Simulation summary

compound, symmetry, system, method, remark, result, expt.
orthorhombic zirconium nickel silicide ZrNiSi2, Cmcm, -, MS-B86bl, -, volume 14.6 Å³/atom, -
monoclinic scandium aluminum indium sulfide Sc2AlInS6, Cm, -, rev-vdW-DF2, -, electron effective mass 0.53 m_e, -
rhombohedral Se, R-3m, -, LDA, -, calculated band gap 0.00 eV, "Se (hexagonal selenium, P3121): band gap = 1.8 eV (quoted experimental value)"
tetragonal In2Ni2Rh4BC, I4/mmm, -, SCAN, -, density of states within about 0.2 eV of the Fermi level 0.436 states/eV per atom, -
rhombohedral nickel platinum oxide NiPtO3, R-3, -, MACE-MPA-0 (machine-learned potential), without LO-TO splitting, highest zone-center phonon 619 cm-1, -
hexagonal zirconium iron phosphide ZrFe6P4, P-6m2, -, SevenNet-0 (machine-learned potential), -, bulk modulus 169 GPa, -
trigonal PtZrSe2Te2, P-3m1, -, HSE06, doubtful: it includes the strain energy of another functional's geometry, formation energy -0.75 eV/atom, -
tetragonal SiGeO4, I-4, -, HSEsol, doubtful, hole mass (harmonic mean over directions) 4.617 m_e, -
monoclinic zirconium platinum sulfide ZrPtS4, P2/m, +0.5% uniaxial strain along [001], HSE06+D3, -, "calculated smallest direct gap 1.879 eV; energy relative to the unstrained cell 0.118 meV/atom; uniaxial stress, positive in tension 0.441 GPa", -
tetragonal magnesium cobalt platinum boride MgCoPt2B, P4/mmm, on the lattice of MgCoNi2B, SCAN, -, density of states within about 0.2 eV of the Fermi level 0.373 states/eV per atom; spin polarisation near the Fermi level -24.25 %; largest spin moment on one atom 1.182 μB, -
Pb3SnSe2Te2, P4/mmm, -, r2SCAN, -, formation energy -0.50 eV/atom, -
orthorhombic VFePd4 intermetallic, Cmmm, on the lattice of NbFePd4, PBEsol, doubtful, magnetic moment 0.00 μB/atom, -
orthorhombic LaSeCl, Pmmn, on the lattice of YSeCl, r2SCAN+D3(BJ), doubtful, electron effective mass 0.91 m_e, -
monoclinic silver scandium aluminum oxide Ag2ScAlO4, P2/m, -, revM11, -, calculated band gap 8.93 eV, -
trigonal Zr3TiC2Sn2, P3m1, +3.6% uniaxial strain along [11-20], r2SCAN, -, mean transverse strain -0.820 %, -
monoclinic chromium bismuth telluride CrBi4Te7, C2/m, +1.6% biaxial strain in the (010) plane, PBEsol, -, magnetic moment 0.33 μB/atom, -